Computed values

formula; symmetry; case; theory; remark; highest-frequency Γ mode without LO–TO splitting [cm-1]; experiment
SrHg₂Ga₂; I4/mmm; -; DFT (r2SCAN); without LO-TO splitting; 138; -
LiYSe₂; P3m1; -; DFT (PBEsol); "doubtful: two programs disagree under PBEsol; without LO-TO splitting"; 367; -
W₂IrNi; Pmm2; -; DFT (PBEsol); without LO-TO splitting; 230; -
SnVSe₂Te₂; P3m1; -; rVV10; without LO-TO splitting; 270; -
Pd4PtAg4; I4/mmm; -2% uniaxial strain along [001]; EAM (force field); without LO-TO splitting; 177; -
Cd₂BiSbO₆; R3̄; -; SevenNet-0 (machine-learned potential); without LO-TO splitting; 620; -
pyrite-type PtN₂; -; -; r2SCAN+D3(BJ)-ATM; without LO-TO splitting; 909; highest zone-centre phonon 891 cm⁻¹ (Raman)
Hf₂Ru; P3̄m1; -; PET-MAD-S 1.6 (machine-learned potential); without LO-TO splitting; 183; -
TaV₅; Cmmm; -; DFT (PBEsol); without LO-TO splitting; 245; -
CdScAlSe₃Te; P1; -; MACE-MPA-0 (machine-learned potential); without LO-TO splitting; 306; -
AlSb; -; -; DFT (PBEsol); without LO-TO splitting; 312; highest zone-centre phonon 319 cm⁻¹ (infrared reststrahlen reflectivity)
Pd₃Cu; P6₃/mmc; -; EAM (force field); without LO-TO splitting; 220; -
Ag₃SF; R3; -; PBEsol+D3; without LO-TO splitting; 324; -
K₄SiGeP₄; I222; +2% [001] uniaxial strain, lateral dimensions fixed; DFT (r2SCAN); without LO-TO splitting; 444; -
CdHgSTe; Cm; -; DFT (PBEsol); without LO-TO splitting; 274; -
CoSi; Immm; in the RuSi lattice; MACE-MPA-0 (machine-learned potential); without LO-TO splitting; 302; unstrained CoSi (P213): highest zone-centre phonon 420 cm⁻¹ (single crystal, infrared reflectivity)
Ga₅N₂P₃; R3m; -; DFT (PBEsol); without LO-TO splitting; 613; -
CuAgB₂S₂Se₂; C2; (010) biaxial strain, ε = +1.6%; DFT (PBEsol); without LO-TO splitting; 642; -
rock-salt ZnO; Fm-3m; -1.5% uniaxial strain along [111]; r2SCAN+D4; without LO-TO splitting; 255; ZnO (P63mc): highest zone-centre phonon 552 cm⁻¹ (the silent B1 mode, at 10 K, by inelastic neutron scattering, on a single crystal)
Mg₂CdZnTe₄; I4̄; -; PET-OMAD-S (machine-learned potential); without LO-TO splitting; 256; -
ScIn₂AlO₆; C2/m; -; DFT (PBEsol); without LO-TO splitting; 693; -
HfV3Ru4; P4/mmm; -; DFT (PBEsol); without LO-TO splitting; 260; -
ZnCdSSe; Pmc2₁; -; DFT (PBEsol); without LO-TO splitting; 309; -
Cs2V2Br5Cl; Amm2; -; PET-OMat-S (machine-learned potential); "not the ground state; without LO-TO splitting"; 279; -
Lu₂MoO₆; I4̄2m; -; DFT (PBEsol); without LO-TO splitting; 947; -
AgSnGaF₆; P312; in the NaSnGaF₆ lattice; DFT (PBEsol); without LO-TO splitting; 509; -
CaZrO3; R-3c; -; rigid-ion Morse (force field); without LO-TO splitting; 928; -
Ni₃In₂Se₂; R3̄m; -; PET-OMAD-S (machine-learned potential); without LO-TO splitting; 334; -
AgBS2; C2/c; -3% biaxial strain in the (001) plane; DFT-LDA; without LO-TO splitting; 826; -
In2GaP2Bi; Cm; -; DFT (r2SCAN); without LO-TO splitting; 340; -
Sc4Sb2AsTe; Cmmm; on the lattice of Sc4Bi2AsTe; hybrid DFT (HSE06); without LO-TO splitting; 250; -
BiSbSTe2; Cm; +2% uniaxial strain along [010]; r2SCAN+D3(BJ); without LO-TO splitting; 215; -